Compound  Space group  System  lab value  Theory  Remark  Result
NaInSe2  R-3m  -  -  MS2  -  formation energy from the elements -0.8 eV atom⁻¹
Ag2WO4 (silver tungsten oxide)  Pnn2  at the r2SCAN geometry  optical gap 3.22 eV (at an unstated temperature, on a commercial sample)  hybrid DFT (HSE06)  -  theoretical smallest direct band-gap energy Eg,dir 2.92 eV
cubic perovskite rubidium calcium trifluoride  -  -  a = 4.452 Å (cubic perovskite, X-ray powder diffraction)  vdW-DF2  -  unit cell dimension a 4.525 Å
cubic BZO  -  -  highest zone-centre phonon 520 cm⁻¹ (cubic perovskite, ceramic, IR spectroscopy)  PET-OMAD, harmonic, on a structure that the potential relaxed and DFT didn't  without LO-TO splitting  highest optical phonon frequency at Γ 485 cm-1
zinc aluminate spinel  -  -  refractive index 1.805 (at 589 nm)  PBE+D3  of the electrons alone, at long wavelengths  refractive index 1.86; optical birefringence 0.000
AgIO3 (silver(I) iodate)  Pca2_1  -  volume 15.94 Å³/atom (diffraction)  MS2  -  atomic volume 15 Å^3/atom
α-bismuth trioxide  P2_1/c  -  Debye temperature 316 K (α)  DFT (LDA)  -  longitudinal velocity of sound 3.56 km/s; shear sound velocity 1.89 km/s; T_Debye 247 K
Ge (germanium)  -  -  volume 22.63 Å³/atom (diffraction)  RPBE  -  atomic volume 25 Å^3/atom
Heusler Rh2MnSn  Fm-3m  -  volume 15.27 Å³/atom (diffraction)  OFR2  -  atomic volume 15 Å^3/atom
Rb2CuCl4 (rubidium tetrachlorocuprate(II))  Cmce  -  -  r2SCANh  -  bulk modulus K 18 GPa
PdPb2  I4/mcm  -  -  SCAN  -  formation energy from the elements -0.2 eV atom⁻¹
CdSb (cadmium monoantimonide)  Pbca  -  formation enthalpy -14.4 kJ/mol (298 K)  r2SCAN+rVV10  -  formation energy from the elements -0.1 eV atom⁻¹
BaSO4  Pnma  -  -  BLYP  from a calculation that gave no moduli  C11 75.6 GPa; C12 36.4 GPa; C13 32.8 GPa; C33 86.2 GPa; C44 -3.3 GPa; C66 13.9 GPa
Cs2In2(Te4O10)(TeO3)2  P-1  -  volume 17.95 Å³/atom (298 K, diffraction)  DFT-PBE  -  atomic volume 19 Å^3/atom
Co3S4  Fd-3m  -  -  RPBE  -  theoretical band gap Eg 0.0 eV
B2 ruthenium monoaluminide  -  -  volume 13.39 Å³/atom (diffraction)  r2SCAN0  -  atomic volume 13 Å^3/atom
zero-dimensional perovskite Cs4PbBr6  R-3c  -  -  r2SCAN+rVV10, harmonic  -  maximum Gamma-point phonon wavenumber with the LO-TO correction 131 cm-1
red bronze KMo3O9  C2/m  -  volume 13.59 Å³/atom (diffraction)  SCAN  -  atomic volume 14 Å^3/atom
PbB4O7 (lead tetraborate)  Pmn2_1  -  formation enthalpy -2858 kJ/mol (298 K)  revTPSS  -  formation energy from the elements -2.2 eV atom⁻¹
Ni3B  Pnma  -  formation enthalpy -88.9 kJ/mol (orthorhombic, 298 K)  DFT-PBEsol  -  formation energy from the elements -0.3 eV atom⁻¹
Na2O2 (disodium peroxide)  P-62m  -  volume 12.40 Å³/atom (diffraction)  B3LYP  -  atomic volume 12 Å^3/atom
Ca2N (calcium subnitride)  R-3m  -  -  DFT (r2SCAN)  -  formation energy from the elements -0.9 eV atom⁻¹
α-stannous oxide  -  -  a = 3.802, c = 4.836 Å (tetragonal)  HSE06+D3  -  unit cell dimension a 3.757 Å; cell parameter along the c axis 4.658 Å
Pd2Ga  Pnma  -  a = 5.483, b = 4.056, c = 7.786 Å (295 K, diffraction, on the paper's own axes)  B3LYP  -  unit cell dimension a 5.820 Å; lattice parameter b 4.077 Å; cell parameter along the c axis 7.878 Å